Task: estimate the DFT-PBEsol result for FePt (R-3m).
Answer: density of states within about 0.2 eV of the Fermi level 0.770 states/eV per atom, mean Fermi velocity 4.400 10⁵ m/s, spin polarisation near the Fermi level -49.51 % and largest spin moment on one atom 2.842 μB
Measurements on FePt (P4/mmm) find an ordered moment of 2.8 μB (for Fe).

Task: estimate the DFT-PBE result for NdGeSi (Imma).
Answer: volume 21.8 Å³ per atom

Task: estimate the HSE06@PBE result for BiAlO3 (R3m) (biaxial ε∥ = +1.2%, (0001) plane).
Answer: calculated smallest direct gap 4.147 eV

Task: estimate the non-SCC DFTB (tight binding) result for SiO2 (P212121) (biaxial ε∥ = +1.5%, (100) plane).
Answer: volume 14.0 Å³ per atom
In experiments on unstrained SiO2 (P212121), the volume is 15.57 Å³/atom (diffraction).

Q: What does DFT-PBE give for TiSiO4 (P21) (remark: doubtful)?
A: The hole mass (harmonic mean over directions) is 1.783 m_e.

Task: estimate the PET-OMAD-S (machine-learned potential) result for Ba2Ru2N3F3 (Fmm2).
Answer: volume 18.6 Å³ per atom

Task: estimate the DFT-PBE result for Cu2Ag5In3 (Pm) (biaxial ε∥ = -1.5%, (001) plane).
Answer: longest distance from Ag to its first shell of neighbours 3.424 Å and strain normal to the (001) plane 1.768 %

Task: estimate the DFT-r2SCAN result for ZrSeTe (R3m) (remark: doubtful: so small a gap may close between the k-points).
Answer: calculated band gap 0.09 eV

Q: What does DFT-PBE give for SrTaNb2O6 (Amm2) (+1.6% [001] uniaxial strain)?
A: The density of states within about 0.2 eV of the Fermi level is 0.296 states/eV per atom.

Q: What does DFT-PBE give for cubic LaAlO3 (biaxial ε∥ = +1%, (111) plane) (remark: doubtful)?
A: The hole mass (harmonic mean over directions) is 0.863 m_e.

Q: What does CHGNet 0.3.0 (machine-learned potential) give for γ-Si3N4 (Fd-3m) (-1% biaxial strain in the (001) plane)?
A: The volume is 8.3 Å³ per atom.
Experiment gives unstrained Si3N4 (P63/m) a volume of 10.42 Å³/atom (diffraction).

Q: What does DFT-PBE give for V4Ir7Si2 (Pbam)?
A: The net moment is 0.15 μB per atom.